Computed values

Crystal  Symmetry  System  Functional  Remark  Result  expt.
BiTeI  P3m1  2D sheet, 2-layer  HSE06@PBE  doubtful  ionization potential 5.46 eV  -
Sn3HfO8  Pmmm  -  PBE0@PBE  -  calculated band-gap energy 4.16 eV  -
W  Im-3m  (110) surface plane, 4.5 Å thin film  BLYP+SOC  -  workfunction 4.22 eV  work function = 5.25 eV (bcc, single crystal, (110) face, field emission retarding potential)
EuO  -  (110) slab, thickness ≈ 9 Å, Gd substituted for the outermost Eu  DFT (PBEsol)  -  average nearest-neighbor distance 2.368 Å; thickness d from the bottommost to the topmost atom 6.957 Å; minimum distance d_min from a substitution site to any atom in the rest of the slab 2.368 Å  -
β-GaSe  -  2D sheet, 2-layer  PBE0@PBE  -  calculated Eg^dir 2.961 eV  bulk GaSe (P63/mmc): smallest direct gap = 1.97 eV (powder, diffuse reflectance)
rhombohedral LaOF  -  neutral vacant F site (Vac_F), 24 atoms per supercell  r2SCAN+rVV10  -  total magnetization of the cell 1 Bohr magnetons; max. atomic spin moment ms 0.044 Bohr magnetons  -
CdInGaO4  Imma  -  DFT (PBE)  doubtful  harmonic mean of the directional hole effective masses 1.445 m0  -
Si2CGe  R3m  (11-20) surface plane, 3.5 Å thin film  DFT (PBEsol)  -  calculated band-gap energy 0.84 eV  -
ordered AlP0.25As0.5Sb0.25  R3m  (11-20) surface plane, 8.2 Å thin film  SevenNet-0 (machine-learned potential)  -  specific surface energy 0.53 J/m²  -
Hf2TiCN2  P3m1  (11-20) surface, 4.7 Å film  DFT (PBEsol)  -  calculated band-gap energy 0.00 eV  -
Ge3SSeTe  Cm  -  MACE-MPA-0 (machine-learned potential)  -  E_form -0.17 eV atom⁻¹  -
LiNO2  Imm2  -  revTPSS  doubtful: it includes the strain energy of another functional's geometry  E_form -0.85 eV atom⁻¹  LiNO2 (phase not stated): formation enthalpy = -89 kcal/mol (298 K)
CoAl  R-3m  -  PW91  -  V/N 11.6 Å³/atom  -
InGa2P3  Cm  neutral vacant Ga site (Vac_Ga), 30 atoms per supercell  DFT (PBEsol)  -  mean radial displacement of the defect's first coordination shell (positive outward) -0.219 Å; displacement d_max of the most displaced host atom 0.286 Å  -
Sn2Ge2Se2STe  Pm  -  DFT-LDA  -  E_form -0.28 eV atom⁻¹  -
VSnSe4  P2/m  sheet, 1 layer  DFT (r2SCAN)  doubtful  magnetic moment 0.16 Bohr magnetons per atom  -